{"formula": "CsAlTi2O6", "sg": "P-1", "xc": "r2SCAN+rVV10", "modulus of rigidity [GPa]": 39.2, "Young's modulus E [GPa]": 102}
{"formula": "HoTiSi", "sg": "P4/nmm", "xc": "DFT (r2SCAN)", "remark": "4f moments left out", "largest atom-resolved magnetic moment [μ_B]": 0.67, "μ0M [T]": 0.09, "absolute value of the spin polarization at EF [%]": 29, "energy of the lowest non-ferromagnetic order relative to the ferromagnetic state [meV per magnetic atom]": 30, "experiment": "ordered moment = 9.4 μB (for Ho, 2 K, neutron powder diffraction)"}